## Ta3 W2 Zr1 (P4/mmm)
r2SCAN results
lattice constant a: 3.256 Å
lattice constant c: 10.19 Å
density: 15.40 g/cm³
mean distance to the nearest neighbour: 2.806 Å
shortest distance from Ta to its first shell of neighbours: 2.748 Å
longest distance from Ta to its first shell of neighbours: 3.256 Å

## Ta6O (C2/m)
r2SCAN results
lattice constant a: 4.878 Å
lattice constant b: 9.642 Å
lattice constant c: 4.869 Å
density: 16.06 g/cm³
mean distance to the nearest neighbour: 2.172 Å
β of the conventional cell: 95.76 °

## Co1 Rh1 Ta1 (C2/m), -1.5% (001) biaxial strain
r2SCAN results
lattice constant a: 8.096 Å
lattice constant b: 3.806 Å
lattice constant c: 5.397 Å
density: 14.03 g/cm³
mean distance to the nearest neighbour: 2.544 Å
shortest distance from Rh to its first shell of neighbours: 2.619 Å

## Cu2 In1 Rh1 (P4/mmm), uniaxially strained by +2.4% along [001]
r2SCAN results
lattice constant a: 3.769 Å
lattice constant c: 4.030 Å
density: 9.999 g/cm³
mean distance to the nearest neighbour: 2.665 Å
shortest distance from Cu to its first shell of neighbours: 2.665 Å
longest distance from Cu to its first shell of neighbours: 2.759 Å

## Ca2 O8 Ti3 (C2/m), at 15 GPa
r2SCAN results
lattice constant a: 10.68 Å
lattice constant b: 5.910 Å
lattice constant c: 4.944 Å
density: 3.996 g/cm³
mean distance to the nearest neighbour: 1.946 Å
mean distance from the Ti site to its 6 nearest neighbours: 1.938 Å

## orthorhombic magnesium silicon nitride, uniaxially strained by +1.2% along [100]
r2SCAN results
lattice constant a: 5.335 Å
lattice constant b: 6.420 Å
lattice constant c: 4.980 Å
density: 3.131 g/cm³
mean distance to the nearest neighbour: 1.824 Å
shortest distance from N to its first shell of neighbours: 1.732 Å
observed: MgSiN2 (Pna21): a = 5.271, b = 6.469, c = 4.984 Å (10 K, time-of-flight neutron powder diffraction, on the paper's own axes); unstrained MgSiN2 (Pna21): density = 3140 kg/m³, or 3.14 g/cm³ (ceramic, 300 K)

## Be1 O3 Zn2 (Imm2)
PBEsol results
lattice constant a: 2.982 Å
lattice constant b: 9.104 Å
lattice constant c: 4.372 Å
density: 5.254 g/cm³
mean distance to the nearest neighbour: 1.758 Å

## Mg1 Na1 O2 Rb1 (C2/c)
r2SCAN results
lattice constant a: 6.739 Å
lattice constant b: 10.09 Å
lattice constant c: 5.498 Å
density: 3.460 g/cm³
mean distance to the nearest neighbour: 2.235 Å
β of the conventional cell: 122.2 °